| Formula | Space group | Case | Functional | Remark | Result | lab value |
|---|---|---|---|---|---|---|
| Ni₂LaAs₂ | P3̄m1 | - | PET-OMat-S (machine-learned potential) | - | formation energy -0.7 eV per atom | - |
| SnCdAg₂Se₄ | I4̄2m | - | B3PW91 | - | calculated smallest direct gap 0.974 eV | - |
| AgTi | P6̄m2 | (3,3) superlattice | DFT (LDA) | - | volume 16 Å³ per atom | AgTi (P4/mmm): volume 17.17 Å³/atom (diffraction) |
| TiTa3V2N6 | R32 | on the lattice of TiTa3Nb2N6 | DFT (r2SCAN) | - | density of states within about 0.4 eV of the Fermi level 0.366 states/eV per atom | - |
| ringwoodite (Mg₂SiO₄) | - | +2% isotropic strain within the (110) plane | r2SCAN+D4 | without LO-TO splitting | highest zone-center phonon 817 cm⁻¹ | unstrained Mg2SiO4 (Fd-3m): highest zone-centre phonon 834 cm⁻¹ (Raman) |
| Mo₂Ta₃Nb₄ | P3̄m1 | - | PET-OMAD-S (machine-learned potential) | - | volume 17 Å³ per atom | - |
| Mg₅BaP₄ | P3̄m1 | - | DFT (PBEsol) | - | bulk modulus 59 GPa | - |
| Zn₇Sb | P6̄m2 | - | hybrid DFT (HSE06) | - | calculated band gap 0.0 eV | - |
| NaPbIrH6 | P3m1 | - | MN15-L | - | hole mass (harmonic mean over directions) 1.540 m_e | - |
| AlZn₃ | Cmmm | - | DFT (PBEsol) | - | formation energy 0.0 eV per atom | - |
| Co9AlGa2 | Immm | - | DFT (PBEsol) | - | mean distance from Ga to its 8 nearest neighbours 2.425 Å | - |
| Pt₂Mo₃Ta₃ | R32 | - | DFT (r2SCAN) | - | volume 16 Å³ per atom | - |